Computed values

trigonal Ga2Mg2Se5 in P-3m1 was studied in HSE06+D3, where its mean atomic volume equals 22 Å3/atom.

monoclinic Ca2IrMnO6 in P21/c was studied in r²SCAN, where its mean atomic volume equals 11 Å3/atom.

rhombohedral Ba3NaO6Sb in R-3c was studied in r²SCAN, where its mean atomic volume equals 17 Å3/atom.

Within r²SCAN, tetragonal Ca2H5Ni2 in P4/mmm is found to have a mean atomic volume of 10 Å3/atom.

monoclinic Cu2GeHgS3Se in Cm was studied in r2SCAN+rVV10, where its mean atomic volume equals 20 Å3/atom.

monoclinic Ge4Lu6O17 in P2/c was studied in HSE, where its mean atomic volume equals 14 Å3/atom. In experiments on Ge4Lu6O17 (P2/c), the volume is 13.47 Å³/atom (diffraction).

Within r²SCAN, orthorhombic ordered HgTe0.25Se0.75 in Pmn21 is found to have a mean atomic volume of 31 Å3/atom.

Within r²SCAN, Li4GeO4 in Cmcm is found to have a mean atomic volume of 10 Å3/atom. Measurements on it find a volume of 9.60 Å³/atom (diffraction).

Within r²SCAN, layered LiCoO2 in R-3m is found to have a mean atomic volume of 8 Å3/atom. Experiment gives it a volume of 8.04 Å³/atom (298 K, diffraction).

HfFe3Co8Ga4 in R-3m was studied in r²SCAN, where its mean atomic volume equals 12 Å3/atom.

orthorhombic Ge8NiSc4 in Pmm2 was studied in r²SCAN, where its mean atomic volume equals 18 Å3/atom.

Within r²SCAN, orthorhombic OsTi5 in Cmmm is found to have a mean atomic volume of 16 Å3/atom.

trigonal La2Pd12Si7 in P-3 was studied in r²SCAN, where its mean atomic volume equals 16 Å3/atom.

Within r²SCAN, monoclinic Ge24PtSc4V23 in C2 is found to have a mean atomic volume of 15 Å3/atom.

monoclinic MoZr5 in C2/m was studied in r²SCAN, where its mean atomic volume equals 22 Å3/atom.

KMg3Ga8 in P3m1 (no spin) was studied in r²SCAN, where its mean atomic volume equals 22 Å3/atom.

Within r²SCAN, Ca3Ga3NbSi2O14 in P321 is found to have a mean atomic volume of 12 Å3/atom.

tetragonal CuInPt2 in P4/mmm was studied in r²SCAN, where its mean atomic volume equals 15 Å3/atom.

V2Fe3Ge in P63/mmc was studied in r²SCAN, where its mean atomic volume equals 13 Å3/atom.

tetragonal InTe2Tl in I4/mcm was studied in r2SCANh, where its mean atomic volume equals 34 Å3/atom. When it is measured, the volume is 32.28 Å³/atom (diffraction).

Within r²SCAN, cubic Al32O in Pm-3m (without spin polarization) is found to have a mean atomic volume of 16 Å3/atom.

Within r2SCAN+rVV10, tetragonal BiIn2Sb in P-4m2 is found to have a mean atomic volume of 36 Å3/atom.

tetragonal LiRbSe in P4/nmm was studied in r2SCAN+rVV10, where its mean atomic volume equals 26 Å3/atom.

Zr3ON in R-3 was studied in r²SCAN, where its mean atomic volume equals 14 Å3/atom.